{"formula": "1T-niobium diselenide", "sg": "#164", "case": "at 8 GPa", "xc": "LDA", "near-Fermi-level density of states (DOS, window half-width ≈ 0.2 eV) [states/eV per atom]": 0.479, "average band velocity magnitude at EF [10⁵ m/s]": 5.927}
{"formula": "Ga3N4Y", "sg": "#121", "case": "on the lattice of InGa3N4", "xc": "LDA", "calculated smallest direct gap [eV]": 2.280}
{"formula": "Na2Mg2SbP", "sg": "P4mm", "case": "1 + 1 superlattice", "xc": "r²SCAN", "directional harmonic mean hole mass ⟨1/mh*⟩⁻¹ [m₀]": 0.495}
{"formula": "Ba2PbSSrTe3", "sg": "#6", "xc": "r²SCAN", "ρ_calc [g/cm³]": 5.389, "average distance from each atom to its closest neighbor [angstrom]": 3.170, "cell parameter a [angstrom]": 8.257, "cell parameter along the b axis [angstrom]": 4.682, "c [angstrom]": 8.345, "interaxial angle β in the conventional cell [deg]": 110.0}
{"formula": "CMoNbRu", "sg": "#187", "xc": "GGA-PBEsol", "compression modulus [GPa]": 277}
{"formula": "CdMg2O8Pt2Zn", "sg": "#44", "xc": "r²SCAN", "longest Mg–neighbour distance in the first coordination sphere [angstrom]": 2.138}
{"formula": "AlGaP2", "sg": "#160", "case": "at 4.5 GPa", "xc": "WC", "V/N [Å3/atom]": 20}
{"formula": "Ag4CaMg2Sr5", "sg": "#139", "xc": "LDA+U", "calculated energy gap [eV]": 0.0}
{"formula": "MgSSe4Zn4", "sg": "#160", "xc": "GGA-PBEsol", "formation energy [eV atom⁻¹]": -0.8}
{"formula": "AsCu2LaSi", "sg": "#107", "xc": "GGA-PBEsol", "out-of-plane (c-axis) ρλ product [10⁻¹⁶ Ω m²]": 24.35}
{"formula": "Mn2RhTi3", "sg": "#123", "xc": "LDA", "net magnetic moment μ [μ_B/atom]": 0.0}
{"formula": "AsPZn", "sg": "#24", "xc": "r²SCAN+SOC", "calculated smallest direct gap [eV]": 1.742}
{"formula": "Heusler AlPd2Zr", "sg": "#225", "case": "+3% biaxial strain in the (001) plane", "xc": "r²SCAN", "calculated energy gap [eV]": 0.0, "experimental value": "unstrained AlPd2Zr (Heusler, Fm-3m): band gap 0 eV (a metal, no gap)"}
{"formula": "CuSiSO2", "sg": "Pmc21", "case": "at 4 GPa", "xc": "r²SCAN+D3(BJ)", "remark": "doubtful: the k-mesh, or the interpolation on it, may be too coarse", "maximum local spin moment [μB]": 0.269}
{"formula": "In2O3", "sg": "P63/mmc", "case": "at 6 GPa", "xc": "GGA-PBEsol", "calculated energy gap [eV]": 0.8, "experimental value": "In2O3 (Ia-3) at ambient pressure: band gap 2.93 eV (single crystal, photoelectron spectroscopy)"}
{"formula": "PtS2SnTe2", "sg": "#156", "case": "+1% biaxial strain in the (0001) plane", "xc": "rVV10", "remark": "doubtful: it relaxed to a cell whose proportions differ from the given one's by over 8%", "min. optical phonon freq. at Γ (imag. as negative) [1/cm]": 26.45}